Calculated properties

* rhombohedral BiSbSeTe2 (R3m), +2.4% equibiaxial strain in (0001): PBE+D3(BJ) (remark: without LO-TO splitting) top optical phonon 162 cm⁻¹
* trigonal ordered GaSe0.625S0.375 (P3m1): PET-OMat-S+D3(BJ) (machine-learned potential) bulk modulus 33 GPa
* B2 ScAl, (111) in-plane biaxial strain of +4.5%, no out-of-plane cell relaxation: DFT-PBEsol (remark: without LO-TO splitting) top optical phonon 282 cm⁻¹
* SrTiI2 (P-3m1), on the lattice of SrZrI2: DFT-PBEsol mean distance to the nearest neighbour 3.022 Å, mean distance from the Ti site to its 6 nearest neighbours 2.844 Å
* Fe2SbO5 (I41/amd): CHGNet 0.3.0 (machine-learned potential) (remark: without LO-TO splitting) top optical phonon 738 cm⁻¹
* cubic ordered AlSb0.25As0.75 (P-43m): BLYP lowest optical phonon at the zone centre (negative if imaginary) 92.78 cm⁻¹
* monoclinic ordered Ga1.5Al0.5BN3 (Cm): rev-vdW-DF2 mean electron mass 0.35 electron masses
* tetragonal Fe2CoPd (P4/mmm), -0.8% uniaxial deformation along [100]: RPBE density of states within about 0.2 eV of the Fermi level 0.627 states/eV per atom, mean Fermi velocity 3.717 10⁵ m/s, spin polarisation near the Fermi level -56.38 %, largest spin moment on one atom 3.001 μB, energy relative to the unstrained cell 0.611 meV/atom, uniaxial stress, positive in tension -1.346 GPa
* cubic ordered Sr0.875Ca0.125HfO3 (Pm-3m): MACE-MPA-0 (machine-learned potential) (remark: without LO-TO splitting) top optical phonon 836 cm⁻¹
* hexagonal Mo3PtS8 (P-6m2): r2SCAN+rVV10 density of states within about 0.4 eV of the Fermi level 0.229 states/eV per atom
* wurtzite boron nitride: DFT-PBE lattice constant a 2.554 Å, lattice constant c 4.224 Å, density 3.455 g/cm³, mean distance to the nearest neighbour 1.567 Å [expt.: a = 2.55, c = 4.213 Å (w-BN, 298 K, X-ray structural analysis), density 3.48 g/cm³ (wurtzite, 300 K)]
* monoclinic Ni3Au3Sn2 (Pm): DFT-r2SCAN volume 16 Å³ per atom
* orthorhombic ruthenium tetraboride (Pnnm), +2.4% uniaxial deformation along [100]: DFT-PBE volume 8 Å³ per atom
* tetragonal MnAu2 (I4/mmm): DFT-PBE density of states within about 0.2 eV of the Fermi level 0.331 states/eV per atom, spin polarisation near the Fermi level -6.49 %, largest spin moment on one atom 3.879 μB [expt.: ordered moment 3 μB (CaC2 type, for Mn)]
* tetragonal BaAl4 (I4/mmm), at a pressure of 6 GPa: DFT-r2SCAN volume 22 Å³ per atom
* In10SbP3As6 (P1), +4.5% shear strain between [001] and [100]: PBE0 (remark: doubtful: the step to a band edge, which was taken from another method's bands, may not hold here) calculated smallest direct gap 1.214 eV
* monoclinic WCr2B3 (C2/m): SevenNet-0 (machine-learned potential) shear modulus (Hill average) 87.88 GPa, Young's modulus (Hill average) 241.3 GPa, energy relative to the Amm2 order 7.970 meV/atom
* ScAgI4 (P2/m): r2SCAN+rVV10 hole mass (harmonic mean over directions) 0.672 m_e
* monoclinic NbMoTe4 (P2_1/m): DFT (LDA) (remark: doubtful: it includes the strain energy of another functional's geometry) energy of formation -0.3 eV per atom
* 3R-MoSSe (R3m): GW (G₀W₀@PBE) calculated band gap 1.0 eV [expt.: MoSSe (Janus 1H monolayer, P3m1): optical gap 1.75 eV (monolayer, 77 K, photoluminescence)]
* ZrSiC2 (Cm): SevenNet-0 (machine-learned potential) lowest optical phonon at the zone centre (negative if imaginary) 71.70 cm⁻¹
* orthorhombic RhCu (Pmma): MACE-MPA-0 (machine-learned potential) (remark: without LO-TO splitting) top optical phonon 226 cm⁻¹
* tetragonal TiNbCu3 (I4mm): DFT-PBEsol density of states within about 0.2 eV of the Fermi level 0.605 states/eV per atom, spin polarisation near the Fermi level 0.36 %, largest spin moment on one atom 0.186 μB
* orthorhombic barium lead oxide (Imma), initial structure: Imma: PBEsol0 calculated smallest direct gap 1.289 eV
* rhombohedral HfSiC2 (R3m), in the unit cell of TiSiC2: DFT-PBE hole mass (harmonic mean over directions) 1.053 m_e
* TiNbCSi (R3m): DFT-PBE lattice constant a 3.082 Å, lattice constant c 19.95 Å, density 5.492 g/cm³, mean distance to the nearest neighbour 2.290 Å, shortest distance from Nb to its first shell of neighbours 2.190 Å, longest distance from Nb to its first shell of neighbours 2.190 Å
* tetragonal silicon(IV) oxide (I-4m2), (100) in-plane biaxial strain of +1.5%, no out-of-plane cell relaxation: DFT-PBEsol mean electron mass 0.63 electron masses [expt.: SiO2 (amorphous): electron mass 0.5 m_e (film, tunnelling effective mass, thermally grown thin oxide, Fowler-Nordheim tunnelling)]
* Nb2FePt3 (R-3m): MACE-MPA-0 (machine-learned potential) (remark: not the ground state) volume 16 Å³ per atom
* β-elemental tin: DFT-PBE density of states within about 0.2 eV of the Fermi level 0.502 states/eV per atom, mean Fermi velocity 12.38 10⁵ m/s
* TiReTe4 (P-6m2): rev-vdW-DF2 lattice constant a 3.681 Å, lattice constant c 13.44 Å, density 7.838 g/cm³, mean distance to the nearest neighbour 2.744 Å
* Rb2SiF6 (Fm-3m): SevenNet-0 (machine-learned potential) volume 18 Å³ per atom
* rhombohedral ordered InP0.25As0.75 (R3m), +1.5% equibiaxial strain in (0001): PBE+D3(BJ) energy relative to the unstrained cell 4.634 meV/atom, mean in-plane stress, positive in tension 1.647 GPa